Calculated properties

NiTe2 in Pnnm was studied in r2SCAN, where its density of states within about 0.2 eV of the Fermi energy equals 0.587 states/eV per atom.
Within PET-OMAD-S (machine-learned potential), TiMo2TaSi4 in Pmm2 is found to have a formation energy from the elements of -0.40 eV per atom.
Al4Ag4S5O3 in P1 was studied in optB88-vdW (remark: doubtful: it includes the strain energy of another functional's geometry), where its formation energy from the elements equals -1.37 eV per atom.
TiWNbC3 in P3m1 was studied in PBEsol, where its formation energy from the elements equals 0.09 eV per atom.
Al3CuNiPt in P4mm was studied in vdW-DF2, where its lowest optical-branch frequency at the BZ center (negative for an imaginary mode) equals 63.52 cm-1.
Pt3PdTi2Zr2Si4 in Fmm2 was studied in r²SCAN+D3(BJ), where its formation energy from the elements equals -1.00 eV per atom.
Al3PSb2 in I-4m2 (+1% (110) biaxial strain) was studied in TASK, where its calculated E_g (direct) equals 1.788 eV.
Within r2SCAN, beta-HfBaP2O8 (+0.75% (0001) biaxial strain) is found to have an atomic volume of 15.2 Å^3/atom.
Within GAM, Rb3SeF in Pm-3m is found to have an atomic volume of 33.0 Å^3/atom.
Within HSE06, In3AlP4 in P-43m is found to have a calculated energy gap of 2.06 eV. When In3AlP4 (alloy, P63mc) is measured, the band gap is 2.05 eV (nanostructure, 300 K, cathodoluminescence).
In2Al2GaP4As in Imm2 was studied in r²SCAN+D3(BJ), where its formation energy from the elements equals -0.52 eV per atom.
Within rMS-RPBEl, SnMgCs2Te4 in I-42m is found to have an atomic volume of 44.5 Å^3/atom.